Computed values

Within DFT (PBEsol), rhombohedral FeRuBi2O6 (space group R3) is found to have a net spin moment of 0.39 μ_B/atom.
scheelite NbLaO4 was studied in DFT (PBE), where its a-axis length equals 5.429 angstrom, its cell parameter along the c axis equals 11.72 angstrom, its D_calc equals 5.686 g/cm3, its mean nearest-neighbour distance equals 1.982 angstrom, its shortest Nb nearest-neighbour distance equals 1.875 angstrom and its maximum first-shell Nb–neighbour separation r_max equals 1.875 angstrom. When NbLaO4 (monoclinic, C2/c) is measured, the density is 5.906 g/cm³ (powder, X-ray density, XRD unit cell).
trigonal PtVCSn (space group P3m1) (at 12 GPa) was studied in DFT (PBEsol), where its DOS near EF (about ±0.2 eV) equals 0.612 states/eV per atom.
Within DFT (PBE), trigonal MoWN2 (space group P-3m1) (+1.5% uniaxial strain along [0001], other dimensions held) is found to have a DOS near EF (about ±0.2 eV) of 0.469 states/eV per atom, a Fermi-surface average of vF of 7.074 10⁵ m/s and a uniaxial tensile stress (negative in compression) of 11.28 GPa.
Within HSE06@PBE, tetragonal NbKRb2O8 (space group I-42m) is found to have a calculated energy gap of 5.18 eV.
VReSe4 (space group P-6m2) was studied in PBE+D3(BJ), where its volume equals 19.0 Å^3/atom.
Within DFT (PBE), PtPd2Ni3Si3 (space group Pm) is found to have a calculated energy gap of 0.00 eV.
SrNiAs (space group P213) was studied in DFT (PBE), where its formation energy from the elements equals -0.75 eV per atom.
Within DFT (PBEsol), cubic GaCr4Se8 (space group F-43m) is found to have a net spin moment of 0.08 μ_B/atom.
Within DFT (PBE), K2CO3 (space group P63/mmc) is found to have a softest optical mode frequency at q = 0 (negative if unstable) of 44.06 1/cm, an orientationally averaged electronic relative permittivity εr,∞ of 2.260, a direction-averaged n(0) of 1.503 and an extraordinary minus ordinary refractive index of -0.140. Experimentally, K2CO3 (phase not stated) has a refractive index of 1.531 (anisotropic crystal).
Within DFT (PBEsol), Pt3Ni3GeSi2 (space group I-4m2) (+1.5% biaxial strain in the (001) plane) is found to have a DOS near EF (about ±0.2 eV) of 0.392 states/eV per atom, an E(ε) − E(0) of 4.624 meV per atom and an avg. in-plane stress (+ = tension) of 3.010 GPa.
cinnabar-type HgTe was studied in DFT (PBEsol), where its calculated Eg^dir equals 0.717 eV. Experimentally, HgTe (F-43m) has a band gap of 0.0 eV (300 K).
Pb2ZrNbO6 (space group P4/mmm) (+2% uniaxial strain along [001]) was studied in DFT (PBEsol), where its average Poisson strain equals -0.463 %.
Within r2SCAN meta-GGA, YTaO4 (space group Cmc21) (at 10 GPa) is found to have an a-axis length of 3.827 angstrom, a b-axis length of 14.35 angstrom, a cell parameter along the c axis of 5.317 angstrom, a D_calc of 7.593 g/cm3 and a mean nearest-neighbour distance of 1.976 angstrom. Experiment gives YTaO4 (phase not stated) at ambient pressure a density of 7.5 g/cm³ (Nb-activated phosphor).
Within PET-OMat-S (machine-learned potential), B2 AgMg (space group Pm-3m) (remark: without LO-TO splitting) is found to have a highest-frequency Γ mode without LO–TO splitting of 194 1/cm.
A 2D sheet of MnCl2 (on the lattice of CoCl2) was studied in rVV10, where its largest local magnetic moment (spin contribution) equals 4.430 μB.
CuPt-ordered Ga2AsSb (space group R3m) (-1% uniaxial strain along [0001]) was studied in PBEsol+D3, where its DOS near EF (about ±0.2 eV) equals 0.025 states/eV per atom.
2H-WS2 (space group P63/mmc) was studied in rVV10, where its calculated Eg^dir equals 1.698 eV. Measurements on WS2 (P63/mmc) find a smallest direct gap of 1.97 eV (spectroscopic ellipsometry).
cubic TiO2 (space group Fd-3m) was studied in PBE+U, where its average electron effective mass equals 1.14 m_e. In the lab, TiO2 (anatase, I41/amd) shows an electron mass of 1 m_e (smallest effective mass, slightly oxygen-deficient).
Within r2SCAN meta-GGA, a 2D sheet of MoWTe4 is found to have an E_vac − E_CBM of 3.78 eV.
Within r2SCAN meta-GGA, tetragonal TiWO4 (space group I-4m2) (+1.5% biaxial strain in the (001) plane) is found to have a DOS near EF (about ±0.2 eV) of 0.354 states/eV per atom, an E(ε) − E(0) of 10.15 meV per atom and an avg. in-plane stress (+ = tension) of 9.782 GPa.
Within WC, tetragonal SnGaCu (space group I4mm) is found to have a calculated energy gap of 0.00 eV.
Within r2SCAN+D3(BJ), trigonal GaIn3Te4 (space group P3m1) (remark: without LO-TO splitting) is found to have a highest-frequency Γ mode without LO–TO splitting of 247 1/cm.
Cd2SSe (space group P3m1) was studied in DFT (PBEsol), where its D_calc equals 5.307 g/cm3, its mean nearest-neighbour distance equals 2.548 angstrom, its a-axis length equals 4.204 angstrom, its cell parameter along the c axis equals 6.866 angstrom and its Cd-site bond length averaged over the 4 nearest neighbours equals 2.576 angstrom.